Simulation summary

Crystal; Symmetry; System; Functional; Remark; Result; experiment
ordered In0.5Ga0.5Sb; Pmm2, no. 25; -; r²SCAN; -; formation energy per atom 0.04 eV atom⁻¹; -
WHf3C4; Pm-3m, no. 221; -; HSEsol; -; theoretical VBM–CBM gap 0.00 eV; -
Ta3Si; I4/mmm, no. 139; cell parameters taken from Zr3Si; GGA-PBEsol; -; theoretical VBM–CBM gap 0.00 eV; unstrained Ta3Si (A15, Pm-3n): band gap = 0 eV (a metal, no gap)
ordered Al0.25Ga0.75Sb0.75As0.25; Pm, no. 6; -; HSE; -; conduction-band effective mass 0.08 m_0; -
Cu2PtHf3; P4/mmm, no. 123; -; TM; doubtful: the cell isn't fully relaxed; formation energy per atom -0.38 eV atom⁻¹; -
InTaSe4; P2/c; +2% uniaxial strain along [100], other dimensions held; GGA-PBEsol; -; "density of states within about 0.4 eV of the Fermi energy 0.223 states/eV per atom; strain energy E_s 2.279 meV atom⁻¹; uniaxial normal stress (compression negative) 1.493 GPa"; -
AuAgCu; I4mm; -; GGA-PBEsol; -; ρ(300 K) 2.9 uOhm cm; -
CdAt2; I-42d, no. 122; -; rev-vdW-DF2; -; θ_D from elastic constants 84.58 K; -
PdAu3; P6_3/mmc, no. 194; -; HSE; -; theoretical VBM–CBM gap 0.00 eV; -
TaHfC2; Pmmn, no. 59; -; GGA-PBEsol; -; "density of states within about 0.2 eV of the Fermi energy 0.269 states/eV per atom; G_H 213.5 GPa; modulus of elasticity (Hill average) 516.4 GPa; VRH Poisson's ratio 0.209; longitudinal sound velocity v_l (polycrystalline) 6.484 km s⁻¹; polycrystalline shear wave velocity 3.931 km s⁻¹"; TaHfC2 (alloy, Fm-3m): Young's modulus = 559.3 GPa
α-Ti3C2Si; -; -; SCAN+rVV10; -; mean atomic volume 12.0 A^3/atom; volume = 11.89 Å³/atom (diffraction)
GaNiLa2; Amm2, no. 38; cell parameters taken from La2PtGa; GGA-PBEsol; -; "avg. NN distance r_NN 2.802 Å; average Ni-site bond length (2 nearest neighbors) 2.533 Å"; -
AgAl4; R-3m; +2% uniaxial strain along [11-20], other dimensions held; HSE; -; "density of states within about 0.2 eV of the Fermi energy 0.272 states/eV per atom; strain energy E_s 3.782 meV atom⁻¹; uniaxial normal stress (compression negative) 3.336 GPa"; -
Sn3S2Se; P4/mmm; -; r²SCAN; -; mean atomic volume 25.4 A^3/atom; -
Mo2Ti2N3; C2/m, no. 12; -; SOGGA; -; mean atomic volume 10.5 A^3/atom; -
Mg3CaAs2N6; P1, no. 1; -; r²SCAN; -; conduction-band effective mass 0.30 m_0; -
WMoSi4; P4/mmm; -; r²SCAN; -; "unit cell dimension a 3.207 Å; c-axis length 7.810 Å; ρ_calc 8.105 g/cc; avg. NN distance r_NN 2.586 Å; avg. distance from Si to its 10 NNs 2.614 Å"; -
AlGa3P4; P3m1; -; r²SCAN; -; mean atomic volume 20.3 A^3/atom; -
Au2BaO4; I4_1/a, no. 88; -; HSE; -; theoretical lowest direct bandgap 3.124 eV; -
Zr2BTe; P6_3/mmc, no. 194; -; GGA-PBEsol; -; "c33 244.4 GPa; c44 118.1 GPa; VRH Poisson's ratio 0.229; longitudinal sound velocity v_l (polycrystalline) 5.809 km s⁻¹; polycrystalline shear wave velocity 3.444 km s⁻¹; θ_D from elastic constants 427.8 K"; -
InZnSr4; P4/mmm, no. 123; +2.4% uniaxial strain parallel to [001]; LDA; -; "density of states within about 0.2 eV of the Fermi energy 0.609 states/eV per atom; strain energy E_s 1.421 meV atom⁻¹; uniaxial normal stress (compression negative) 0.627 GPa"; -
ZrSi2C3; Imm2, no. 44; -; r2SCAN-L; -; conduction-band effective mass 0.35 m_0; -
SrTiF6; R-3m; -; LDA+U; -; mean atomic volume 12.2 A^3/atom; -
Sn2Ni2ScLa; P-3m1, no. 164; at 2 gigapascals; rev-vdW-DF2; -; density of states within about 0.2 eV of the Fermi energy 0.485 states/eV per atom; -